Simulation summary

crystal  space group  system  theory  result  measured
beta-CdP2  P43212, No. 96  -  r2SCAN+D3(BJ)  computed direct band gap 1.814 eV  band gap 2.02 eV (single crystal, 293 K)
monoclinic La4Te3SeS3  C2, No. 5  cell parameters taken from Y4Te3SeS3  r2SCAN  computed direct band gap 1.787 eV  -
rhombohedral Zn3CdGe2O8  R-3m, No. 166  cell parameters taken from CdZn3Sn2O8  HSE06  computed direct band gap 2.304 eV  -
cubic PdTiGe  F-43m, No. 216  biaxially strained by -1.5% in the (110) plane  TASK  computed direct band gap 1.599 eV  -
monoclinic BSF  P21/m, No. 11  -  DD-PBE0  computed direct band gap 5.550 eV  -
monoclinic CaO2  C2/c, No. 15  -  r2SCANh  computed direct band gap 4.686 eV  -
orthorhombic ZnMgO2  Pmc21, No. 26  -  HSE06  computed direct band gap 3.815 eV  ZnMgO2 (alloy, P63mc): band gap 4.5 eV (film)
rhombohedral InSe  -  sheared by +3% between the [1-100] and [0001] axes  HSE06+D3  computed direct band gap 1.208 eV; strain energy per atom 0.518 meV atom⁻¹; shear component of the stress tensor 0.194 GPa  unstrained InSe (rhombohedral, R3m): smallest direct gap 1.35 eV
CaZr2TeO8  Cmmm  -  HSE06  computed direct band gap 4.435 eV  -
monoclinic Al2GaB2N5  Cm, No. 8  sheared by +3.6% between the [001] and [010] axes  HSE06  computed direct band gap 4.309 eV; strain energy per atom 6.508 meV atom⁻¹; shear component of the stress tensor 6.700 GPa  -
monoclinic LaBrClI  Pm, No. 6  -  WC  computed direct band gap 2.523 eV  -
rhombohedral Ga4CdAs4S  R3m, No. 160  cell parameters taken from ZnGa4As4S  SCAN0  computed direct band gap 2.435 eV  -